Task: estimate the HSE06 with spin-orbit coupling where it matters, averaged at 300 K result for SrZn2N2 in P-3m1, trigonal.
Answer: mean hole mass in HSE06 0.75 mₑ

When MoS2 (2H, P63/mmc) is measured, the hole mass is 0.8 m_e (in the basal plane, 20 K, ARPES).
Task: estimate the HSE06 with spin-orbit coupling where it matters, averaged at 300 K result for 3R-MoS2.
Answer: mean hole mass in HSE06 0.61 mₑ